Computed values

Formula & Symmetry & System & Functional & Remark & Result & expt. \\
\hline
Ta$_{4}$Os$_{3}$Ru & C2 & - & PBEsol & - & mean atomic volume 15.8 Å³ per atom & - \\
Bi$_{3}$InTe$_{6}$ & Cmc2$_{1}$ & neutral interstitial H atom ($\mathrm{H_{i}}$), 40-atom supercell, referenced to the pure elements & LDA & doubtful: it includes the strain energy of another functional's geometry & defect formation enthalpy ΔH$_{f}$ 0.08 eV & - \\
InAl5As6 & C2 & - & HSEsol & - & theoretical bandgap energy 2.02 eV & - \\
FeMoO4Cl & P4/nmm & sheet, 2 layers & optB88-vdW & not the ground state & net magnetic moment μ 0.71 Bohr magnetons per atom & - \\
rhombohedral BaTiO$_{3}$ & - & substitutional Rb impurity at the Ba site ($\mathrm{Rb_{Ba}}$), 1 of 9 replaced & N12 & - & largest atomic spin magnetic moment 0.042 Bohr magnetons & - \\
TiO2-II & Pbcn & - & r²SCAN & - & length of lattice vector a 4.545 Å; b 5.513 Å; c-axis lattice parameter 4.894 Å & a = 4.531, b = 5.501, c = 4.906 Å (powder, on the paper's own axes) \\
HfSc$_{8}$Ge$_{3}$N$_{3}$ & Cm & middle pair & HSE06 & doubtful: it includes the strain energy of another functional's geometry & defect pairing energy (negative when pairing is favourable) 0.324 eV & - \\
TiCoAgAl(110) surface & P4mm & 16.1 Å thick film & r²SCAN & - & near-Fermi-level density of states (DOS, window half-width ≈ 0.2 eV) 0.750 states/eV per atom & - \\
gray tin (Sn) & - & substitutional Lu ($\mathrm{Lu_{Sn}}$), 3.12% Lu substitution & SCAN & - & near-Fermi-level density of states (DOS, window half-width ≈ 0.4 eV) 0.198 states/eV per atom & - \\
BaSrZrTaO$_{6}$ & F$\bar{4}$3m & - & SG4 & - & bulk modulus K 178 GPa & - \\
HfIrAl$_{5}$ & P4/mmm & neutral antisite Ir on the Al sublattice ($\mathrm{Ir_{Al}}$) (11-fold site), 56-atom supercell & r²SCAN & - & mean radial shift ⟨Δr⟩ of the defect's first neighbours (negative if inward) -0.055 Å; largest displacement magnitude among host-lattice atoms 0.240 Å & - \\
CoNi$_{2}$Cu$_{5}$ & R3m & - & PBEsol & - & S-wave velocity of the polycrystalline material 2.841 km/s; θ$_{D}$^el 427.2 K & - \\
PdNi2Al3 & P4/mmm & (101) surface, 11.1 Å film & HISS & doubtful: it includes the strain energy of another functional's geometry & specific surface energy 2.22 J/m^2 & - \\
Cd$_{4}$ZnS$_{4}$Se & Cm & neutral missing Cd atom ($\mathrm{V_{Cd}}$) (site 3 of 4), 30-atom supercell & HSE06 & - & theoretical widest gap in the density of states around E$_{F}$ 1.956 eV; theoretical E$_{gap}$ (HOMO-LUMO) 0.000 eV & - \\
Ti$_{3}$Ga$_{2}$N & P4$_{1}$32 & neutral missing Ga atom ($\mathrm{V_{Ga}}$), 24-atom supercell & r²SCAN & - & near-Fermi-level density of states (DOS, window half-width ≈ 0.4 eV) 0.798 states/eV per atom & - \\
Mg$_{2}$ZrIr$_{3}$ & P2/m & substitutional Ti impurity at the Zr site ($\mathrm{Ti_{Zr}}$), 1 of 8 replaced & HSE06 & - & near-Fermi-level density of states (DOS, window half-width ≈ 0.4 eV) 0.244 states/eV per atom & - \\
alpha-Zn$_{3}$P$_{2}$ & P4$_{2}$/nmc & substitutional Co impurity at the Zn site ($\mathrm{Co_{Zn}}$) (site 2 of 3), 1 of 24 replaced & r²SCAN & - & cell spin magnetic moment 3 Bohr magnetons; largest atomic spin magnetic moment 2.109 Bohr magnetons & - \\
Sn$_{7}$Ge$_{6}$Si$_{3}$ & Pm & neutral missing Ge atom ($\mathrm{V_{Ge}}$) (site 4 of 6), 32-atom supercell & HSE06 & - & theoretical E$_{gap}$ (HOMO-LUMO) 0.000 eV & - \\
CrCoGe & P6$_{3}$/mmc & substitutional Al impurity at the Ge site ($\mathrm{Al_{Ge}}$), 1 of 12 replaced & r2SCAN+rVV10 & - & near-Fermi-level density of states (DOS, window half-width ≈ 0.4 eV) 0.564 states/eV per atom; spin polarization near E$_{F}$ 23.25 %; cell spin magnetic moment 39.35 Bohr magnetons; largest atomic spin magnetic moment 2.854 Bohr magnetons & - \\
AcRhH$_{6}$ & R$\bar{3}$m & substitutional Ti impurity at the Rh site ($\mathrm{Ti_{Rh}}$), 1 of 4 replaced & r2SCAN+rVV10 & - & cell spin magnetic moment 1 Bohr magnetons; largest atomic spin magnetic moment 0.536 Bohr magnetons & - \\
TaIrRh(10$\bar{1}$0) surface & P6$_{3}$/mmc & 3.8 Å thick film & vdW-DF2 & doubtful: it includes the strain energy of another functional's geometry & specific surface energy 1.81 J/m^2 & - \\
TaW3Mo2N6 & P3m1 & - & PBEsol & - & bulk modulus K 292 GPa & - \\
TaWSi$_{4}$(101) surface & P4/mmm & 12.0 Å thick film & LDA & - & near-Fermi-level density of states (DOS, window half-width ≈ 0.2 eV) 0.443 states/eV per atom & - \\
Sr$_{7}$In$_{3}$O$_{2}$ & P2/m & substitutional Bi impurity at the In site ($\mathrm{Bi_{In}}$) (next to 2 In and 10 Sr), 1 of 6 replaced & vdW-DF & doubtful: it includes the strain energy of another functional's geometry & substitution energy -0.81 eV & - \\